Simulation summary

Crystal	Symmetry	Case	observed	Functional	Remark	Result
Rb2PdSe2	Immm	on the lattice of Cs2PdSe2	-	LDA	-	calculated energy gap 0.77 eV
Ga3In2Sb5	Imm2	-	Ga0.6In0.4Sb (alloy, F-43m): hole mass 0.35 m_e (polycrystal, 300 K)	mTASK	-	directional harmonic mean hole mass ⟨1/mh*⟩⁻¹ 0.056 m_e
CuHg2AlSe4	I-4	-	-	HSE06	-	calculated energy gap 0.87 eV
Zn7CdS8	P3m1	-	-	PET-MAD-S 1.6+D3(BJ) (machine-learned potential)	-	average κL at room temperature 12.95 W/m-K; phonon thermal conductivity κph in the plane normal to c at room temperature 15.18 W/m-K; c-axis lattice thermal conductivity at room temperature 8.493 W/m-K; average κL at room temperature (isotopically pure) 14.14 W/m-K
Sc2O2ClBr	P4mm	-	-	HSE06	-	E_f -3.02 eV/atom
TaRb2Cl6	Fm-3m	-	TaRb2Cl6 (phase not stated): formation enthalpy -1669 kJ/mol (single crystal, 298 K)	HSE06	doubtful: it includes the strain energy of another functional's geometry	E_f -1.72 eV/atom
AlPt	Pnma	-	-	PET-OMAD-S (machine-learned potential)	-	volume 15.1 Å³/atom
CrB-type NbB	Cmcm	+1.6% biaxial strain in the (001) plane	-	AM05	-	electronic DOS in a window of about ±0.2 eV centered on the Fermi energy 0.249 states/eV per atom; mean magnitude of the group velocity on the Fermi surface 5.869 10⁵ m/s; total energy per atom referenced to zero strain 10.18 meV/atom; mean in-plane stress σ∥ (positive = tensile) 9.014 GPa
Zn2MgO3	I4/mmm	at a pressure of 6 GPa	Zn2MgO3 (alloy, P63mc): band gap 3.99 eV (film, optical transmission)	HSE06	-	calculated energy gap 3.57 eV
AgAuCaGeTe4	I-4	-	-	GAM	-	volume 37.1 Å³/atom
GaRuMg	I4mm	-	-	r2SCAN	-	E_f -0.27 eV/atom
HfPd2P2	P-3m1	-	-	r2SCAN	-	resistivity ρ at 300 K 24.9 uOhm cm
In7NAs6	R3m	-	-	SevenNet-l3i5 (machine-learned potential)	-	volume 27.4 Å³/atom
TiAgKF6	P312	-	-	SevenNet-0+D3(BJ) (machine-learned potential)	-	bulk elastic modulus 24 GPa
SnHfO4	Pmmm	on the lattice of SnGeO4	-	HSE06	without LO-TO splitting	highest Γ-point phonon frequency 976 cm⁻¹
SnInRhBa	R3m	-	-	PET-OMat-S (machine-learned potential)	-	frequency of the lowest Γ-point optical mode (negative values denote imaginary frequencies) 70.91 cm⁻¹
SnHf2S4TeSe	Cm	sheared by +3.38% between the [100] and [010] axes	-	r²SCAN+D3(BJ)-ATM+SOC	-	electronic DOS in a window of about ±0.2 eV centered on the Fermi energy 0.228 states/eV per atom; total energy per atom referenced to zero strain 1.273 meV/atom; shearing stress (τ) 0.349 GPa
Sc2PBi	P6_3/mmc	-	-	HSE06	-	E_f -1.26 eV/atom
CdIn2F4	I4/mmm	-	-	LDA	-	conduction-band effective mass 0.26 m_e
Al3AgZr3Si2	P-62m	-	-	PET-OMat-S (machine-learned potential)	-	single-crystal elastic constant C44 65.91 GPa; Poisson's ratio (Voigt–Reuss–Hill average) 0.367; longitudinal wave velocity of the polycrystalline aggregate 5.520 km/s; S-wave velocity of the polycrystalline material 2.526 km/s; θD from elastic constants 326.4 K
potassium nitrate-III	-	+0.5% (10-10) biaxial strain	-	PBEsol	-	total energy per atom referenced to zero strain -0.069 meV/atom; mean in-plane stress σ∥ (positive = tensile) 0.130 GPa
GaRh2Ge	Fm-3m	-	-	optB88-vdW	-	electronic DOS in a window of about ±0.2 eV centered on the Fermi energy 0.955 states/eV per atom; mean magnitude of the group velocity on the Fermi surface 2.823 10⁵ m/s
In2TlRbCl4	P2/m	+1.2% (010) biaxial strain	-	r2SCAN	-	volume 34.0 Å³/atom
FeBaO3	Pm-3m	-0.75% (001) biaxial strain	-	PBEsol+SOC	-	electronic DOS in a window of about ±0.2 eV centered on the Fermi energy 0.231 states/eV per atom; maximum site-projected spin moment 2.779 μB; largest single-atom μ_orb (magnitude) 0.026 μB
MgSrS4	I222	-	-	MACE-MPA-0 (machine-learned potential)	-	volume 22.7 Å³/atom
PtCl3I	C2/m	-	-	rev-vdW-DF2	-	E_f -0.57 eV/atom
WCd3N4	I-42m	-	-	r2SCAN	-	volume 15.3 Å³/atom
B3As2Sb	I-4m2	sheared by +4.5% between the [001] and [110] axes	-	HSE03	-	calculated energy gap 1.03 eV
Tl2Ba2O5	Ima2	-	-	PBEsol	-	density 7.845 g/cm^3; mean nearest-neighbour (NN) spacing 2.267 Å; lattice constant a 16.87 Å; unit-cell parameter b 6.311 Å; unit-cell parameter c 6.071 Å; average distance from the Tl site to its first coordination shell 2.225 Å
Hf2NbC2	R-3m	-	-	r²SCAN-L	-	calculated energy gap 0.00 eV
Al4ZnSb4S	R3m	sheared by +2.25% between the [0001] and [1-100] axes	-	PET-OMat-S (machine-learned potential)	-	frequency of the lowest Γ-point optical mode (negative values denote imaginary frequencies) 35.58 cm⁻¹
CaSrO2	I4_1/amd	-	-	LDA	-	conduction-band effective mass 0.54 m_e